Computed values

- orthorhombic VCoSi (space group Amm2, #38), -1.5% (001) biaxial strain: PET-MAD-S 1.6 (machine-learned potential) mean atomic volume 11.3 Å³ per atom; vs measured: unstrained VCoSi (Pnma): volume 12.23 Å³/atom (293 K, diffraction)
- trigonal YbMg$_{2}$Sb$_{2}$ (space group P-3m1, #164), +1.5% (0001) biaxial strain: r2SCAN mean atomic volume 28.6 Å³ per atom; vs measured: unstrained YbMg2Sb2 (P-3m1): volume 28.24 Å³/atom (diffraction)
- orthorhombic Lu$_{2}$FeCoC$_{2}$ (space group Pmmm, #47), +2.4% (100) biaxial strain: PBEsol mean atomic volume 14.4 Å³ per atom
- monoclinic V$_{2}$TaTiC$_{4}$ (space group P2/c, #13), -0.75% (100) biaxial strain: PBE mean atomic volume 9.7 Å³ per atom
- tetragonal ZrO$_{2}$ (space group P4$_{2}$/nmc, #137): PBE mean atomic volume 11.6 Å³ per atom; vs measured: volume 11.13 Å³/atom (diffraction)
- alpha-HgI2 (space group P42/nmc): rev-vdW-DF2 mean atomic volume 40.7 Å³ per atom; vs measured: volume 39.46 Å³/atom (diffraction)
- trigonal WMoSe$_{3}$Te (space group P3m1, #156), -0.75% axial strain in the [1-100] direction: LDA mean atomic volume 20.3 Å³ per atom
- rock-salt AgF (space group Fm-3m): r2SCAN mean atomic volume 14.9 Å³ per atom; vs measured: volume 14.89 Å³/atom (diffraction)